First-principles data

r2SCAN+rVV10 gives B2IrPdSc (I-4m2) a V/N of 12.1 Å³ per atom.

rVV10 gives aluminum monoselenide (P63mc) a bulk modulus B of 31 GPa.

r2SCAN gives silver (Im-3m) a V/N of 17.4 Å³ per atom. When Ag (Fm-3m) is measured, the volume is 17.06 Å³/atom (diffraction).

LDA+U predicts that cesium uranyl chloride (C2/m) (+2.25% (001) biaxial strain) (remark: doubtful) has an effective mass of electrons of 8.20 m₀.